DFT results

| Crystal | Space group | System | Method | Remark | Electron effective mass [electron masses] | experiment |
|---|---|---|---|---|---|---|
| orthorhombic AgCuHgI4 | P222 | - | DFT-PBE | doubtful | 0.29 | - |
| α-quartz SiO2 | P3221 | -0.5% biaxial strain in the (0001) plane | DFT-r2SCAN | - | 0.49 | SiO2 (amorphous): electron mass 0.5 m_e (film, tunnelling effective mass, thermally grown thin oxide, Fowler-Nordheim tunnelling) |
| rhombohedral TlGa3AlP5 | R3m | - | DFT-PBEsol | - | 0.09 | - |
| rhombohedral Mg5S3SeTe | R3m | - | DFT-PBE | - | 0.23 | - |
| trigonal Cs2ZrWCl6 | P-3m1 | - | DFT-PBE | - | 0.08 | - |
| tetragonal LaLuAl2O6 | I-42m | +2.4% equibiaxial strain in (100), other strain components zero | DFT-PBEsol | - | 0.75 | - |
| monoclinic HfZrO4 | Pc | - | DFT-PBEsol | - | 1.37 | - |
| rhombohedral Zn3InGaO6 | R3m | uniaxial strain ∥ [0001]: +3% | DFT-PBE | - | 0.16 | unstrained Zn3InGaO6 (R-3m): electron mass 0.2 m_e (Seebeck coefficient against carrier density) |
| BaPbZr2O6 | Pmm2 | - | PW91 | - | 0.66 | - |
| cubic Cs2MoTlF6 | Fm-3m | - | PW91 | - | 0.60 | - |
| SnGeBi4S8 | C2/m | - | rVV10 | - | 0.22 | - |
| tetragonal Ga2AlPAs2 | I-4m2 | -2.4% (100) biaxial strain | DFT-PBEsol | - | 0.35 | - |
| monoclinic Cd3Zn3STe5 | Cm | -1.5% (001) biaxial strain | GLLB-SC | - | 0.12 | - |
| trigonal CdZnTe2 | P3m1 | pressurized to 6 GPa | r²SCAN+SOC | - | 0.13 | - |
| ZrMo2O8 | - | two-dimensional crystal, biaxial in-plane strain ε = +2% | DFT-r2SCAN | - | 0.65 | - |
| orthorhombic Li4GeO4 | Cmcm | - | vdW-DF-cx | - | 0.56 | - |